V6AlGa (Pm-3), 1 + 1 superlattice
functional: PBEsol
E<sub>f</sub>: -0.2 eV/atom

Zn2Cd2SSeTe2 (C2), 1 + 1 superlattice
functional: Stillinger-Weber (force field)
Θ<sub>D</sub> (elastic): 254.8 K

Pt<sub>2</sub>CuIn (I4/mmm)
functional: SevenNet-l3i5 (machine-learned potential)
K<sub>0</sub>: 168 GPa

WPtPd (Imm2)
functional: MACE-MPA-0 (machine-learned potential)
Θ<sub>D</sub> (elastic): 367.0 K

CaRu<sub>2</sub>Ni<sub>3</sub> (P6/mmm)
functional: r2SCAN
mass density: 7.700 g/cc
mean NN distance: 2.576 Å
a: 5.054 Å
c-axis length: 4.078 Å
average distance between Ru and its 6 nearest neighbours: 2.507 Å

Ag<sub>5</sub>Pd<sub>5</sub>Sn<sub>2</sub> (Pmma), (2,2) superlattice
functional: rMS-RPBEl
electronic DOS in a window of about ±0.4 eV centered on the Fermi energy: 0.386 states/eV per atom

ordered Mo<sub>0.5</sub>W<sub>0.5</sub>B<sub>2</sub> (R3m), (1,1) superlattice
functional: LDA
electronic DOS in a window of about ±0.4 eV centered on the Fermi energy: 0.292 states/eV per atom

Co<sub>2</sub>ZrSiGe (Cmmm), (1,1) superlattice
functional: r2SCAN
mean atomic volume: 14 Å^3/atom

ScTi3P2 (I4mm)
functional: PBEsol
E<sub>f</sub>: -1.2 eV/atom

Ti2Cu3 (I4/mmm)
functional: PBEsol
E<sub>f</sub>: -0.1 eV/atom
measured: formation enthalpy -46.8 kJ/mol (calorimetry)

CsNaZn2AsP (Pm), 2 + 2 superlattice
functional: PET-OMat-S (machine-learned potential)
E<sub>f</sub>: -0.4 eV/atom

PbAt<sub>2</sub>, free-standing 2D crystal
functional: HSE06
calculated E<sub>g</sub>: 2.7 eV

Cs<sub>2</sub>Cd<sub>2</sub>SbBi (P4mm)
functional: PET-OMat-S (machine-learned potential)
C<sub>44</sub>: 5.84 GPa
highest phonon frequency at q = 0 for the cell used in the calculation: 121.1 cm^-1
isotropic Poisson ratio (VRH): 0.258
polycrystalline longitudinal elastic wave velocity v<sub>l</sub>: 2.128 km/s
isotropic aggregate V<sub>S</sub>: 1.216 km/s
Θ<sub>D</sub> (elastic): 118.2 K

ordered ZnSe<sub>0.5</sub>S<sub>0.5</sub> (P-4m2), (3,3) superlattice
functional: LDA
average electron effective mass: 0.11 m_e

MnGaB (C2/m)
functional: r2SCAN+rVV10
calculated E<sub>g</sub>: 0.0 eV

GeS2 (P21/c)
functional: HSE06+D3
average distance between S and its 2 nearest neighbours: 2.219 Å

Ni2Au (P-3m1)
functional: EAM (force field)
Hill-averaged shear modulus G<sub>H</sub>: 35.65 GPa
polycrystalline Young's modulus (Hill): 97.92 GPa
C<sub>11</sub>: 185.0 GPa
C<sub>12</sub>: 103.8 GPa
C<sub>13</sub>: 95.29 GPa
C<sub>33</sub>: 202.0 GPa

Mg<sub>2</sub>CrMoN<sub>4</sub> (P-6m2), (1,1) superlattice
functional: WC
electronic DOS in a window of about ±0.4 eV centered on the Fermi energy: 0.093 states/eV per atom

Li2YAg (F-43m)
functional: RPA@r2SCAN
E<sub>f</sub>: 0.0 eV/atom

Ag<sub>8</sub>InSbBi<sub>2</sub> (P-4m2), (1,1) superlattice
functional: PBEsol
mean atomic volume: 20 Å^3/atom

ZrScCu2Si2 (Pmn21), 2 + 2 superlattice
functional: PBEsol
electronic DOS in a window of about ±0.4 eV centered on the Fermi energy: 0.467 states/eV per atom

CuNi (P-6m2), (1,1) superlattice
functional: r2SCAN
electronic DOS in a window of about ±0.4 eV centered on the Fermi energy: 1.023 states/eV per atom

trinickel carbide (Ni<sub>3</sub>C) (P6<sub>3</sub>22)
functional: r2SCAN
power reflection coefficient at 589 nm: 45.51 %
real part of the complex refractive index at 589 nm: 2.739
absorption index k at 589 nm: 2.475
real part of the complex refractive index at 193 nm: 1.254
absorption index k at 193 nm: 1.602

chromium thiochloride (CrSCl), free-standing 2D crystal, bilayer, 180° twist, Cl on top of Cr
functional: HSE06
maximum local spin moment: 2.993 Bohr magnetons